Simulation summary

| crystal | symmetry | system | theory | remark | result | measured |
|---|---|---|---|---|---|---|
| C15 TaV₂ | Fd3̄m, No. 227 | - | LDA | - | Voigt-Reuss-Hill Poisson ratio ν_VRH 0.415; isotropic aggregate VP 5.035 km/s; shear sound speed (polycrystalline) 1.915 km/s; Debye temperature ΘD from the average sound velocity 266.8 K | Poisson's ratio = 0.375 (300 K, resonant ultrasound spectroscopy), Debye temperature = 295 K (polycrystal, from elastic constants, resonant ultrasound spectroscopy) |
| ordered Pb₂CdTe₂.₅Se₀.₅ | C2/m, No. 12 | - | HSE06 | - | calculated minimum direct energy gap 0.737 eV | - |
| RhSn | C2/m, No. 12 | - | PBEsol | - | atomic volume 17.0 Å3/atom | RhSn (P213): volume = 16.92 Å³/atom (diffraction) |
| Ba₄SnH₁₀ | I4/m, No. 87 | - | PET-MAD-S 1.6 (machine-learned potential) | - | atomic volume 18.8 Å3/atom | - |
| Rb₂MgMnF₆ | Fm3̄m, No. 225 | spins antiparallel between neighbouring (001) planes | HSE06 | - | calculated bandgap 6.13 eV | - |
| ZrGe₂SiO₈ | Cmmm, No. 65 | - | r²SCAN | - | ΔEf -2.48 eV atom⁻¹ | - |
| Ru₆PtNi₂ | P3̄m1, No. 164 | P = 1.5 GPa | PBEsol | - | calculated bandgap 0.00 eV | - |
| Zr₂NbGe₂ | P4/mbm, No. 127 | - | SevenNet-l3i5 (machine-learned potential) | - | atomic volume 18.9 Å3/atom | - |
| TaPt₃Se₈ | C2/m, No. 12 | +1.6% strain applied along the [001] axis | HSE06+D3(BJ) | - | atomic volume 20.4 Å3/atom | - |
| Sr₃Tl | P4/mmm, No. 123 | - | TM | doubtful | D(E) averaged from about 0.2 eV below to about 0.2 eV above EF 1.002 states/eV per atom | - |
| TaMnNiRh | I-4m2 | - | PBEsol+SOC | - | D(E) averaged from about 0.4 eV below to about 0.4 eV above EF 0.838 states/eV per atom; maximum local spin moment 2.392 Bohr magnetons; largest orbital moment magnitude on any atom 0.034 Bohr magnetons | - |
| ordered Ba₀.₅Sr₀.₅Si₂ | P2/m, No. 10 | - | r²SCAN | - | ΔEf -0.41 eV atom⁻¹ | - |
| Mn3Se4 | Fd-3m | - | HSE06 | not the ground state | atomic volume 22.9 Å3/atom | - |
| Mo₄Cu₃ | Fmmm, No. 69 | constrained to the Mo₄Ag₃ lattice | PBEsol | - | calculated bandgap 0.00 eV | - |
| MgCd3S3Se | Fmm2 | - | SCAN+rVV10 | doubtful: it includes the strain energy of another functional's geometry | ΔE relative to the Pmmm configuration -2.758 meV per atom | - |
| Nb3VSe10 | Pm | - | r²SCAN | - | first-shell ⟨d⟩ at the Se site 2.485 Å | - |
| PtAu₄Li₄ | I4/mmm, No. 139 | - | LDA (VWN) | - | calculated bandgap 0.00 eV | - |
| ordered NiGeTe₀.₅Se₀.₅ | P2₁, No. 4 | - | PBEsol | - | ΔEf -0.25 eV atom⁻¹ | - |
| CrZrN₂ | C2/m, No. 12 | parallel (FM) spin order | r²SCAN | - | atomic volume 10.7 Å3/atom | - |
| MnPtPd2 | P4/mmm | - | r²SCAN | - | isotropic aggregate VP 4.628 km/s; shear sound speed (polycrystalline) 2.352 km/s; Debye temperature ΘD from the average sound velocity 319.1 K | - |
| Y₂Ni₆AlTl₃ | C2/m, No. 12 | +3% (100) biaxial strain, out-of-plane dimension fixed | r²SCAN | - | mean NN distance 2.566 Å; minimum distance from Tl to its nearest neighbors 2.605 Å; longest Tl–X distance (X = first-shell neighbor) 2.985 Å | - |
| ErZrBi | P4/nmm, No. 129 | - | PBEsol | doubtful | D(E) averaged from about 0.2 eV below to about 0.2 eV above EF 3.035 states/eV per atom | - |
| Mg₂NiCu | Fm3̄m, No. 225 | - | MACE-MPA-0 (machine-learned potential) | - | bulk modulus K 73 GPa | - |
| BaSr3Ti4O12 | Amm2 | - | rigid-ion Morse (force field) | - | atomic volume 12.3 Å3/atom | - |